MoVAl [I4mm] | optB88-vdW | volume per atom: 14.9 Å³ per atom
orthorhombic GeSc2Te4 [F222] | SevenNet-0 (machine-learned potential) | volume per atom: 29.6 Å³ per atom
orthorhombic TiNbN2 [Imma] | DFT (PBEsol) | volume per atom: 9.9 Å³ per atom
tetragonal Al2NP [P-4m2] | DFT (PBEsol) | volume per atom: 14.7 Å³ per atom
Li2IrGa [F-43m] | rev-vdW-DF2 | volume per atom: 13.4 Å³ per atom; vs expt.: Li2IrGa (Fm-3m): volume 13.77 Å³/atom (diffraction)
TiSiO4 [P2], -3.6% uniaxial strain along [010] | SevenNet-0 (machine-learned potential) | volume per atom: 16.5 Å³ per atom
tetragonal SnPbO2 [P4/nmm] | rev-vdW-DF2 | volume per atom: 19.3 Å³ per atom
orthorhombic NaLiMg2F6 [Amm2] | optB88-vdW | volume per atom: 10.8 Å³ per atom
Nb2CN [P4/mmm] | DFT (r2SCAN) | volume per atom: 11.0 Å³ per atom
cubic strontium stannate [Pm-3m] | DFT (PBE) | volume per atom: 13.8 Å³ per atom; vs expt.: SrSnO3 (Pnma): volume 13.13 Å³/atom (diffraction)
rhombohedral alumina (Al2O3) [R-3], (0001) biaxial strain, ε = -1.5% | rigid-ion Morse (force field) | volume per atom: 8.4 Å³ per atom; vs expt.: unstrained Al2O3 (R-3c): volume 8.48 Å³/atom (diffraction)
Sc2O2S [I4/mmm] | RPBE | volume per atom: 14.8 Å³ per atom; vs expt.: Sc2O2S (P63/mmc): volume 13.43 Å³/atom (diffraction)
spinel cadmium gallate [Fd-3m], (001) biaxial strain, ε = +1% | DFT (PBEsol) | volume per atom: 11.6 Å³ per atom
hexagonal PdCo5 [P-6m2], (11-20) biaxial strain, ε = +2.4% | DFT (PBE) | volume per atom: 12.1 Å³ per atom
trigonal ordered In0.5Ga0.5N [P3m1], 6 GPa | GFN1-xTB (tight binding) | volume per atom: 14.1 Å³ per atom
trigonal AgCoNiAl3 [P3m1] | PET-OMat-S (machine-learned potential) | volume per atom: 13.4 Å³ per atom
w-boron nitride [P63mc], (11-20) biaxial strain, ε = +2% | non-SCC DFTB (tight binding) | volume per atom: 6.6 Å³ per atom; vs expt.: unstrained BN (F-43m): volume 5.91 Å³/atom (diffraction)
FeSi-type ruthenium monosilicide | DFT (PBE) | volume per atom: 13.3 Å³ per atom
cubic Eu3Ga [Fm-3m] | SevenNet-l3i5 (machine-learned potential) | volume per atom: 30.8 Å³ per atom
Li2CrFeO4 [I-4m2] | DFT (PBE) | volume per atom: 8.9 Å³ per atom
tetragonal RbLiSn2Cl6 [P4/mmm], 3 GPa | DFT (PBE) | volume per atom: 31.1 Å³ per atom
hexagonal ScV6Sn6 [P6/mmm] | DFT (PBE) | volume per atom: 18.4 Å³ per atom
t-zirconia, (001) biaxial strain, ε = +1.2% | DFT (PBEsol) | volume per atom: 11.3 Å³ per atom; vs expt.: unstrained ZrO2 (P42/nmc): volume 11.16 Å³/atom (diffraction)
monoclinic Hf2TiNiSi8 [Pm], (001) biaxial strain, ε = +1.5% | DFT (PBEsol) | volume per atom: 15.1 Å³ per atom